Simulation summary

With PET-OMat-S (machine-learned potential), we obtain for trigonal chromium manganese selenide CrMnSe2 (space group P-3m1, no. 164) (remark: not the ground state) a Hill-averaged shear modulus G_H of 27.27 GPa, a Young's modulus (Voigt–Reuss–Hill average) of 65.79 GPa, an elastic stiffness coefficient c11 of 76.01 GPa, an elastic stiffness coefficient c12 of 23.09 GPa, an elastic stiffness coefficient c13 of 20.04 GPa and an elastic stiffness coefficient c33 of 60.05 GPa.
With PBEsol, we obtain for orthorhombic ZrGeO4(010) surface (space group Cmmm, no. 65) (13.4 Å thick film) an electron affinity of 6.1 eV.
Calculations on the neutral gold vacancy (V(Au)) in rhombohedral Pd-Au compound PdAu (space group R-3m, no. 166) (supercell size: 32 atoms) with PBEsol yield a mean outward relaxation of the nearest neighbours around the defect of -0.051 angstrom and a maximum atomic displacement in the host lattice of 0.071 angstrom.
Calculations on orthorhombic hafnium tungsten titanium oxide HfW2TiO8(010) surface (space group Cmmm, no. 65) (10.3 Å thick film) with PBEsol yield an average nearest-neighbor distance of 1.957 angstrom, a distance between the top and bottom atomic planes of the slab of 9.949 angstrom and a minimum atomic pair distance r_min of 1.852 angstrom.
Calculations on W (space group Im-3m) with AM05 yield a volume per atom of 16 Å³ per atom. Experiment gives it a volume of 15.85 Å³/atom (diffraction).
With PBEsol, we obtain for orthorhombic copper gold telluride CuAuTe(010) surface (space group Cmcm, no. 63) (17.7 Å thick film) a surface energy σ of 0.3 J/m^2.
Calculations on orthorhombic ordered Mg0.5Zn0.5O(010) surface (space group Pmc2_1, no. 26) (17.0 Å thick film) with LDA yield an electron affinity of 4.9 eV.
With PBE, we obtain for tetragonal Lu2Si3N4O3 (space group P-42_1m, no. 113) a formation energy of -2.0 eV per atom.
Calculations on monoclinic titanium platinum nickel silicide Ti2PtNiSi2(010) surface (space group P2_1/m, no. 11) (7.4 Å thick film) with PBE (remark: doubtful: it includes the strain energy of another functional's geometry) yield a surface energy σ of 2.4 J/m^2.
With PBE, we obtain for orthorhombic TaNbAsP(010) surface (space group Imm2, no. 44) (5.1 Å thick film) a surface energy σ of 2.5 J/m^2.
With optB88-vdW, we obtain for orthorhombic Co-Ni-Cu compound CoNiCu(100) surface (space group Imm2, no. 44) (6.2 Å thick film) a near-Fermi-level density of states (DOS, window half-width ≈ 0.2 eV) of 1.325 states/eV per atom, a near-E_F spin polarization of -75.73 % and a maximum local spin moment of 1.808 Bohr magnetons.
With LDA, we obtain for trigonal scandium copper indium oxide ScCu2InO4(11-20) surface (space group P-3m1, no. 164) (6.4 Å thick film) an average nearest-neighbor distance of 1.854 angstrom, a distance between the top and bottom atomic planes of the slab of 4.970 angstrom and a minimum atomic pair distance r_min of 1.787 angstrom.
With PET-MAD-S 1.6 (machine-learned potential), we obtain for monoclinic ordered PbSe0.2Te0.8 (space group C2/m, no. 12) a B_0 of 40 GPa.
With MACE-MPA-0 (machine-learned potential), we obtain for the (10-10) surface of beta-Sn3N4 (space group P63/m) (7.6 Å film) a surface energy σ of 1.1 J/m^2.
Calculations on an isolated sheet of alpha-V2O5 (space group Pmmn, no. 59) (2 layers thick) with LDA yield an IP of 9.0 eV.
With PBEsol, we obtain for monoclinic HgZnSeSO8 (space group Pm, no. 6) a theoretical band gap E_g of 1.8 eV.